First-principles data

Measurements on undoped V2Cu3O8 (P-1) find a band gap of 2.18 eV (powder, diffuse reflectance). We ran HSE06 on a B atom occupying a Cu lattice site (5-fold site) in alpha-V$_{2}$Cu$_{3}$O$_{8}$ (substituted fraction x = 1/6) (remark: doubtful) and found that its calculated maximum bandgap in the neighbourhood of the Fermi energy is 0.696 eV.
We ran r2SCAN on Al substituting for Zn (site 3 of 3) in HgZn3Te4 (space group R3m) (16.7% Al) (remark: doubtful) and found that its calculated maximum bandgap in the neighbourhood of the Fermi energy is 0.284 eV.
We ran r2SCAN on a Mn atom occupying a vanadium lattice site in Ni$_{3}$VSe$_{4}$ (space group P-43m) (substituted fraction x = 1/4) and found that its unit-cell edge length a is 5.409 Å and its average distance from the dopant site to its 4 nearest neighbors is 2.345 Å.
When neutral interstitial P in Al$_{2}$GaN$_{2}$P (space group P3m1) (24-atom supercell) is calculated with PBEsol, the density of electronic states g(E) within roughly 0.4 eV on either side of the Fermi level is 0.101 states/eV per atom.
When the FeCr$_{2}$(001) surface (space group Fmmm) (11.9 Å slab) is calculated with r2SCAN (remark: doubtful: the cells may be in different spin or electronic states, so their differences needn't come from the stated change), the average nearest-neighbor distance is 2.436 Å and the closest atom–atom distance is 2.436 Å.
When a P atom occupying a C lattice site (site 3 of 3) in NbHf$_{4}$C$_{5}$ (space group R-3m) (substituted fraction x = 1/20) is calculated with HSE06 (remark: doubtful: it includes the strain energy of another functional's geometry), the substitutional energy is 0.85 eV.
We ran r²SCAN+SOC on a Te atom occupying a P lattice site in Ti$_{2}$PBi (space group P6$_{3}$/mmc) (substituted fraction x = 1/8) (remark: doubtful: it includes the strain energy of another functional's geometry) and found that its substitutional energy is 1.92 eV.
When Sn$_{2}$Zn$_{2}$Ag$_{3}$CuS$_{8}$ (space group P1) is calculated with PBEsol+D3 (remark: doubtful: the gap is so narrow that the bands may be crossed or inverted), the calculated energy band gap is 0.07 eV.
When a neutral Pd vacancy defect (4-fold site) in CuPd$_{5}$Se$_{8}$ (space group I-4m2) (28-atom supercell) is calculated with HSE06, the density of electronic states g(E) within roughly 0.4 eV on either side of the Fermi level is 0.378 states/eV per atom.
When the (110) surface of Au3Sn2Sb2 (space group C2/m) (4.0 Å film) is calculated with HSE06, the calculated energy band gap is 0.00 eV.
When a neutral interstitial H atom in VF$_{3}$ (space group Pm-3m) (32-atom supercell) is calculated with MS1, the density of electronic states g(E) within roughly 0.4 eV on either side of the Fermi level is 0.587 states/eV per atom, the spin polarisation near the Fermi level is 100 %, the total spin moment m$_{s}$ of the cell is 17 μB and the largest on-site spin moment is 1.910 μB.
We ran HSE12s on the Nb$_{2}$Ti$_{3}$C$_{2}$N$_{3}$(110) surface (space group I4/mmm) (8.6 Å slab) and found that its electron work function is 2.98 eV.
We ran r2SCAN on AuNi$_{3}$Hf$_{4}$ (space group Pm) and found that its density of electronic states g(E) within roughly 0.4 eV on either side of the Fermi level is 0.634 states/eV per atom.
We ran HSE06 on Al$_{2}$PSb (space group I-42d) and found that its unit-cell edge length a is 5.823 Å and its c-axis lattice parameter is 11.55 Å.
We ran r2SCAN on LuHf2In5 (space group Cmmm) and found that its density of electronic states g(E) within roughly 0.4 eV on either side of the Fermi level is 0.565 states/eV per atom and its mixing energy relative to Lu$_{3}$In$_{5}$ and Hf$_{3}$In$_{5}$ in the Cmmm structure is 66.73 meV atom⁻¹.
When Se substituting for P (6-fold site) in Mo2P3 (space group P-6m2) (1 in 21) is calculated with r²SCAN+D3(BJ), the density of electronic states g(E) within roughly 0.4 eV on either side of the Fermi level is 0.258 states/eV per atom.
We ran r²SCAN+SOC on a neutral Ir vacancy defect (next to 12 Ir) in Ir$_{7}$Zr (space group Fm-3m) (32-atom supercell) and found that its density of electronic states g(E) within roughly 0.4 eV on either side of the Fermi level is 0.720 states/eV per atom.
When LaY3LuP5 (space group Cm) is calculated with r2SCAN, the volume per atom is 23.6 Å^3/atom.
We ran LDA on a vanadium atom occupying a Sn lattice site in a sheet of SnHf$_{2}$Se$_{6}$ (substituted fraction x = 1/4) (remark: doubtful: it includes the strain energy of another functional's geometry) and found that its substitutional energy is -0.89 eV.
We ran HSE06 on the ZnCuBa$_{4}$(101) surface (space group P4/mmm) (11.5 Å slab) (remark: doubtful: it includes the strain energy of another functional's geometry) and found that its surface energy γ is 0.43 J m-2.
When an Au atom occupying a Pb lattice site (site 1 of 4) in Sn$_{3}$Pb$_{4}$S$_{6}$Se (space group Cm) (substituted fraction x = 1/12) is calculated with optB88-vdW (remark: doubtful), the substitutional energy is 2.07 eV.
When an In atom occupying a Zn lattice site in AlGaZn$_{2}$Ca (space group I-4m2) (substituted fraction x = 1/10) is calculated with MACE-MPA-0 (machine-learned potential), the substitutional energy is 0.31 eV.
We ran HSE12s on Zn$_{4}$PdPt$_{3}$Ba$_{2}$ (space group P-4m2) and found that its density of electronic states g(E) within roughly 0.4 eV on either side of the Fermi level is 0.276 states/eV per atom.
We ran PBEsol on NaAg3ZrSe4 (space group P-43m) and found that its average high-frequency dielectric constant is 5.995, its long-wavelength index of refraction (isotropic average) is 2.449 and its birefringence Δn (n$_{e}$ − n$_{o}$) is 0.000.